FeIrP [Amm2]
functional: DFT-PBE
theoretical band gap: 0.0 eV

Ga$_5$AlAs$_5$P [P3m1]
functional: DFT-PBE
hole mass (harmonic mean over directions): 0.101 m_e

ZrHfGe2S8 [Immm]
functional: DFT-r2SCAN
remark: doubtful: it includes the strain energy of another functional's geometry
formation energy: -0.9 eV per atom

ordered Mg$_{0.5}$Cd$_{0.5}$S$_{0.75}$Se$_{0.25}$ [Cmmm], +1% biaxial strain parallel to (010)
functional: DFT-PBE
energy relative to the unstrained cell: 1.424 meV/atom
mean in-plane stress, positive in tension: 1.244 GPa

ScGaSi$_2$O$_7$ [C2]
functional: DFT-PBEsol
density: 3.933 g/cm³
mean distance to the nearest neighbour: 1.704 Å
lattice constant a: 6.330 Å
lattice constant b: 8.297 Å
lattice constant c: 4.650 Å
β of the conventional cell: 102.1 °

ordered Si$_{0.5}$Ge$_{0.5}$O$_2$ [P2$_1$/c]
functional: DFT-PBE
formation energy: -2.1 eV per atom

VSn$_2$S$_2$Se$_4$ [Cm], +0.75% biaxial strain parallel to (001)
functional: PBE+D3(BJ)
density of states within about 0.2 eV of the Fermi level: 0.512 states/eV per atom
spin polarisation near the Fermi level: 60.92 %
largest spin moment on one atom: 1.171 μB
energy relative to the unstrained cell: 0.780 meV/atom
mean in-plane stress, positive in tension: 0.790 GPa

BC8 elemental tin
functional: PET-OMat-S (machine-learned potential)
volume: 33 Å³ per atom
experiment: Sn (I41/amd): volume = 27.05 Å³/atom (diffraction)

SrGaAl$_2$Si [P-3m1], under uniaxial strain of -2% in the [1-100] direction
functional: r2SCAN+SOC
density of states within about 0.2 eV of the Fermi level: 0.269 states/eV per atom

27R-SiC [R3m], +1.6% uniaxial strain along [11-20]
functional: Vashishta (force field)
energy relative to the unstrained cell: 2.662 meV/atom
uniaxial stress, positive in tension: 5.104 GPa

ordered Hf$_{0.5}$Zr$_{0.5}$S$_2$ [P-4m2]
functional: HSE06@PBE
theoretical band gap: 1.8 eV

ordered InP$_{0.5}$Sb$_{0.5}$ [R3m]
functional: PBE+D3(BJ)
density of states at the Fermi level: 0.032 states/eV per atom